First-principles data

formula; symmetry; system; functional; remark; result; measured
SiO2; C2221; -2% biaxial strain in the (001) plane; DFT (PBEsol); -; atomic volume 13.0 Å³ per atom; unstrained SiO2 (C2221): volume = 15.08 Å³/atom (diffraction)
orthorhombic Sr2PdO3; #71; +2.4% biaxial strain in the (001) plane; HSE06@PBE; -; calculated minimum direct energy gap 1.930 eV; -
GaSc3O6; R3; +0.5% biaxial strain in the (0001) plane; DFT (r2SCAN); -; strain perpendicular to the (0001) plane -0.449 %; -
tetragonal Pb2CO2; #119; -; MACE-MPA-0+D3(BJ) (machine-learned potential); -; "C11 130.2 GPa; C12 69.71 GPa; C13 60.58 GPa; C33 117.0 GPa; C44 -376.9 GPa"; -
rhombohedral Zr2FePt3; #166; -; DFT (PBEsol); -; atomic volume 16.4 Å³ per atom; -
hexagonal ReTe2; #194; -; rev-vdW-DF2; -; "D_calc 9.375 g/cc; mean NN distance 2.702 angstrom; a 3.680 angstrom; cell length c 13.33 angstrom; minimum nearest-neighbour distance for Re 2.702 angstrom"; ReTe2 (orthorhombic, Pbca): density = 9.712 g/cm³ (calculated from lattice constants)
trigonal ordered CuIn0.5Al0.5O2; #164; -; DFT (PBEsol); -; calculated VBM–CBM gap 0.68 eV; -
MgZnSe2; P3m1; +1% uniaxial strain along [1-100]; DFT (r2SCAN); -; atomic volume 24.6 Å³ per atom; -
cubic ordered CsCd0.5Hg0.5H3; #225; -; PET-MAD-S 1.6 (machine-learned potential); without LO-TO splitting; highest optical phonon frequency at Γ 948 cm⁻¹; -
monoclinic ordered W0.5Mo0.5Se1.75Te0.25; #6; -; PET-OMAD-S+D3(BJ) (machine-learned potential); -; atomic volume 19.3 Å³ per atom; -
CuSn; P4/mmm; -; DFT (PBE); doubtful; average band velocity magnitude at E_F 11.71 10⁵ m/s; -
2H-SiC; #186; -; RPBE; -; atomic volume 10.7 Å³ per atom; volume = 10.34 Å³/atom (diffraction)
tetragonal Pb3Hg3S2Se4; #99; -; DFT (PBEsol); doubtful: it includes the strain energy of another functional's geometry; ΔE_f -0.27 eV/atom; -
rhombohedral BaTiO3; -; +3% biaxial strain in the (0001) plane; WC; -; "E_strained − E_unstrained 22.68 meV/atom; mean biaxial stress (tension positive) 8.819 GPa"; -
Hg2Cd4Se3Te3; P3m1; -; DFT (PBEsol); -; bulk modulus B 46 GPa; -
rhombohedral Ta3MoO6; #146; -; DFT (PBE); doubtful: it includes the strain energy of another functional's geometry; ΔE_f -1.95 eV/atom; -
corundum-type In2O3; -; at 2 GPa; DFT (PBEsol); -; atomic volume 12.6 Å³ per atom; In2O3 (R-3c) at ambient pressure: volume = 12.61 Å³/atom (diffraction)
SrAg2Zn2; I4/mmm; -; PET-OMAD-S (machine-learned potential); -; atomic volume 20.8 Å³ per atom; -
orthorhombic Nb2O5; #59; -; r2SCAN+rVV10; -; atomic volume 13.9 Å³ per atom; Nb2O5 (C2/c): volume = 11.91 Å³/atom (diffraction)
Au5Ag2; R-3m; -; DFT (LDA); -; D(E) averaged from about 0.2 eV below to about 0.2 eV above E_F 0.289 states/eV per atom; -
monoclinic ordered In0.25Al0.75P0.5As0.5; #6; +2.4% biaxial strain in the (001) plane, other dimensions held; DFT (LDA); -; conduction-band effective mass 0.09 mₑ; -
ZrO2; I4/m; -; r2SCAN+SOC; -; atomic volume 14.4 Å³ per atom; ZrO2 (P21/c): volume = 11.72 Å³/atom (diffraction)
rhombohedral Li4Zn2PbSn; #166; -; DFT (PBE); -; atomic volume 17.8 Å³ per atom; -
CuPt-ordered Ga2PAs; R3m; +2% biaxial strain in the (0001) plane; GW (G0W0@PBE); -; calculated minimum direct energy gap 1.411 eV; GaP0.5As0.5 (alloy, F-43m): smallest direct gap = 2.04 eV (polycrystal, 1e+17 carriers per cm³, 300 K, electroreflectance)